Calculated properties

Calculations on the neutral O$_{\mathrm{i}}$ defect in ordered Sc$_{0.25}$Al$_{0.75}$N (#38) (64-site supercell) with DD-r2SCANH yield a theoretical largest spacing between adjacent energy levels near the Fermi level of 4.612 eV and a theoretical occupied-unoccupied gap of 4.612 eV.

With M06-SX, we obtain for Pb$_{6}$S$_{2}$Se$_{3}$Te (#6) a theoretical largest spacing between adjacent energy levels near the Fermi level of 0.785 eV and a theoretical occupied-unoccupied gap of 0.785 eV.

With HSE06, we obtain for the N$_{\mathrm{O}}$ defect in KLi$_{3}$Ta$_{4}$O$_{12}$ (#204) (on 1 of 24 sublattice sites) (remark: doubtful) a theoretical largest spacing between adjacent energy levels near the Fermi level of 1.729 eV.

With HSE06, we obtain for the Br$_{\mathrm{O}}$ defect (next to 6 Ba) in Ba$_{3}$SiO$_{5}$ (#140) (on 1 of 20 sublattice sites) a theoretical largest spacing between adjacent energy levels near the Fermi level of 5.060 eV, a net spin magnetization integrated over the cell of 1 μB and a maximum spin magnetic moment on a single atom of 0.033 μB.

Calculations on the Sb$_{\mathrm{Pt}}$ defect in Sr$_{3}$ZnPtO$_{6}$ (#167) (on 1 of 4 sublattice sites) with HSE06 (remark: doubtful: the run may have ended in a false, metastable or unconverged electronic or spin state) yield a theoretical largest spacing between adjacent energy levels near the Fermi level of 3.717 eV and a theoretical occupied-unoccupied gap of 0.000 eV.

With HSE06, we obtain for Tc(Re) in double perovskite ReCoBa2O6 (1 in 4) (remark: not the ground state) a theoretical largest spacing between adjacent energy levels near the Fermi level of 0.657 eV, a theoretical occupied-unoccupied gap of 0.657 eV, a net spin magnetization integrated over the cell of 8 μB and a maximum spin magnetic moment on a single atom of 2.700 μB.

Calculations on the Te$_{\mathrm{Se}}$ defect in Cs$_{2}$NbSeCl$_{5}$ (#107) (on 1 of 4 sublattice sites) with DD-RSH-CAM yield a theoretical largest spacing between adjacent energy levels near the Fermi level of 3.634 eV and a theoretical occupied-unoccupied gap of 3.634 eV.

Calculations on Sr3TiO5 (I4/mcm) with BLYP yield a theoretical largest spacing between adjacent energy levels near the Fermi level of 3.078 eV and a theoretical occupied-unoccupied gap of 3.078 eV.

With PBEsol, we obtain for the neutral Cu$_{\mathrm{i}}$ defect in LaAuS$_{2}$ (#57) (32-site supercell) a theoretical largest spacing between adjacent energy levels near the Fermi level of 1.048 eV and a theoretical occupied-unoccupied gap of 0.000 eV.

Calculations on the neutral In$_{\mathrm{Al}}$ defect (next to 3 As and 1 P) in In$_{3}$AlP$_{3}$As (#8) (32-site supercell) with HSE06 yield a theoretical largest spacing between adjacent energy levels near the Fermi level of 1.602 eV and a theoretical occupied-unoccupied gap of 1.602 eV.

Calculations on the Au$_{\mathrm{Ag}}$ defect (site 2 of 2) in LiAg$_{2}$SbSe$_{4}$ (#82) (on 1 of 8 sublattice sites) with PBEsol0 (remark: doubtful) yield a theoretical largest spacing between adjacent energy levels near the Fermi level of 1.617 eV.

With PBE0, we obtain for the Cd$_{\mathrm{Cu}}$ defect in Li$_{5}$CuO$_{4}$ (#12) (on 1 of 7 sublattice sites) a theoretical largest spacing between adjacent energy levels near the Fermi level of 2.450 eV, a theoretical occupied-unoccupied gap of 2.450 eV, a net spin magnetization integrated over the cell of 1 μB and a maximum spin magnetic moment on a single atom of 0.204 μB.

Calculations on a neutral Rb vacancy in RbAuZnS2 (Cmme) (30-atom cell) with PBEsol yield a theoretical largest spacing between adjacent energy levels near the Fermi level of 1.962 eV and a theoretical occupied-unoccupied gap of 0.000 eV.

Calculations on the Sn$_{\mathrm{Te}}$ defect in β-TeO$_{3}$ (on 1 of 8 sublattice sites) with HSE06 yield a theoretical largest spacing between adjacent energy levels near the Fermi level of 2.271 eV, a theoretical occupied-unoccupied gap of 0.000 eV, a net spin magnetization integrated over the cell of 2 μB and a maximum spin magnetic moment on a single atom of 0.242 μB. As measured, undoped TeO3 (VF3-type rhombohedral (phase I, beta-TeO3), R-3c) has a band gap of 3.25 eV (powder).

With PBEsol, we obtain for the Hg$_{\mathrm{Ga}}$ defect in hexagonal YGaO$_{3}$ (#185) (on 1 of 6 sublattice sites) a theoretical largest spacing between adjacent energy levels near the Fermi level of 2.314 eV and a theoretical occupied-unoccupied gap of 0.189 eV.

Calculations on the neutral Sc$_{\mathrm{Mg}}$ defect in MgScCrS$_{4}$ (#74) (28-site supercell) with HSE06 yield a theoretical largest spacing between adjacent energy levels near the Fermi level of 1.861 eV, a theoretical occupied-unoccupied gap of 0.000 eV, a net spin magnetization integrated over the cell of 13 μB and a maximum spin magnetic moment on a single atom of 3.198 μB.